- SnS (Cmc2<sub>1</sub>, #36): hybrid DFT (HSE06) calculated smallest direct gap 1.576 eV; vs experimental value: SnS (orthorhombic puckered-layer (Pmcn), Pnma): smallest direct gap 1.28 eV (300 K, polarized reflection/transmission)
- imiterite Ag<sub>2</sub>HgS<sub>2</sub>, (010) face, 15.7 Å slab: HSE12s calculated smallest direct gap 1.656 eV
- Ag<sub>2</sub>SnSe<sub>2</sub>Te (Cmc2<sub>1</sub>, #36), (010) face, 3.8 Å slab: HISS calculated smallest direct gap 2.118 eV
- ZnSiO<sub>3</sub> ilmenite, (11-20) face, 7.1 Å slab: r2SCAN+D3(BJ)-ATM calculated smallest direct gap 3.537 eV
- Rb<sub>2</sub>AgNbS<sub>4</sub> (Fddd, #70), (010) face, 16.9 Å slab: DFT (PBEsol) calculated smallest direct gap 1.596 eV
- Zn<sub>2</sub>OSe (I-42d, #122): HSE12 calculated smallest direct gap 2.144 eV
- BaZnP, (010) thin film, ≈12-Å-thick layer with the outermost Zn substituted by Hg, indices in the ordered crystal's lattice basis: HSEsol calculated smallest direct gap 0.676 eV
- Ba<sub>2</sub>AuO<sub>2</sub>I (R-3m, #166), (11-20) face, 4.3 Å slab: revTPSS calculated smallest direct gap 2.441 eV
- La2WN4 (Fddd), (010) surface, 5.3 Å film: HISS calculated smallest direct gap 2.768 eV
- K<sub>2</sub>SnBr<sub>4</sub> (C2/m, #12), (100) face, 6.2 Å slab: hybrid DFT (HSE06) calculated smallest direct gap 3.755 eV
- ordered GaSe<sub>0.5</sub>S<sub>0.5</sub> (Pm, #6), nanosheet, 2-layer: HSE06+D3(BJ) calculated smallest direct gap 2.669 eV, hole mass (harmonic mean over directions) 3.556 m_e
- GeI<sub>2</sub> (P6<sub>3</sub>mc, #186): GLLB-SC calculated smallest direct gap 3.094 eV; vs experimental value: GeI2 (P-3m1): band gap 2.59 eV (optical measurement)
- Na<sub>2</sub>PtI<sub>6</sub> (R-3, #148): HSE06+D3(BJ) calculated smallest direct gap 1.974 eV
- YTaN2O (Pnma), (100) surface, 8.5 Å film: hybrid DFT (HSE06) calculated smallest direct gap 2.646 eV; vs experimental value: bulk YTaN2O (alloy, Pnma): band gap 2.1 eV (diffuse reflectance)
- Cd3STe2 (Imm2), (010) surface, 13.3 Å film: mTASK calculated smallest direct gap 2.488 eV
- ordered In<sub>0.75</sub>Ga<sub>0.25</sub>P<sub>0.25</sub>Sb<sub>0.75</sub> (Cm, #8), (010) face, 4.4 Å slab: hybrid DFT (HSE06) calculated smallest direct gap 2.088 eV